Task: estimate the MACE-MPA-0 (machine-learned potential) result for Fe4GeSi3 (#146) (+1% biaxial strain in the (0001) plane).
Answer: volume 11 Å³/atom

Task: estimate the PBEsol result for ZnMg3O4 (#12) (-3.6% biaxial strain in the (001) plane).
Answer: cell length a 9.547 angstrom, length of lattice vector b 2.884 angstrom, cell parameter along the c axis 5.291 angstrom, density 4.669 g cm⁻³, mean nearest-neighbor separation 2.043 angstrom and shortest Zn–X distance (X in the first shell) 2.069 angstrom

Q: What does PET-OMAD-S+D3(BJ) (machine-learned potential) give for ZrSnCl8 (P2)?
A: The volume is 25 Å³/atom.

Task: estimate the PBE+D3(BJ) result for Al2AgCuSe4 (#82) (-1% biaxial strain in the (001) plane).
Answer: calculated band gap E_g 1.0 eV

Task: estimate the SevenNet-0+D3(BJ) (machine-learned potential) result for RbKSn2O3 (R-3m) (+0.5% biaxial strain in the (0001) plane).
Answer: energy difference ΔE with respect to the unstrained lattice 0.320 meV atom⁻¹ and mean in-plane stress σ_∥ (positive = tensile) 0.463 GPa

Task: estimate the r²SCAN result for CaLi4N2 (#141).
Answer: calculated direct gap E_g,dir 2.038 eV

Task: estimate the PBEsol result for L12-ordered CuAu3 (+1% uniaxial strain along [001]) (remark: without LO-TO splitting).
Answer: highest optical phonon frequency at Γ 168 cm^-1

Q: What does PBE give for BiSnNi2 (#187)?
A: The density of states within about 0.2 eV of the Fermi energy is 0.543 states/eV per atom.

Task: estimate the PBE+U result for NiNa2SiO4 (#7).
Answer: volume 13 Å³/atom

Q: What does MACE-MPA-0 (machine-learned potential) give for BiSbS3 (#71)?
A: The volume is 25 Å³/atom.

Experiment gives Zn3CdO4 (alloy, P63mc) a band gap of 2.46 eV (film, near-band-edge luminescence).
Task: estimate the PBEsol result for Zn3CdO4 (#6).
Answer: calculated direct gap E_g,dir 0.249 eV

Q: What does optB88-vdW give for LiNiAl2 (Fm-3m)?
A: The volume is 13 Å³/atom.

Q: What does r²SCAN give for TiInSrO4 (#107) (at 5 GPa)?
A: The cell length a is 3.803 angstrom, the cell parameter along the c axis is 12.51 angstrom, the density is 5.769 g cm⁻³, the mean nearest-neighbor separation is 2.058 angstrom and the mean bond length between the Ti site and its 6 nearest neighbours is 1.951 angstrom.

Q: What does r²SCAN give for Ga5Al3S8 (P3m1)?
A: The m_e* is 0.69 m0.

Q: What does r²SCAN give for a nanosheet of NbSSe (+4.5% uniaxial strain in its plane, at right angles to a shortest lattice vector, other dimensions held)?
A: The density of states within about 0.2 eV of the Fermi energy is 0.933 states/eV per atom.

Task: estimate the PBE result for Co2Zr5Er4As4 (#127).
Answer: volume 20 Å³/atom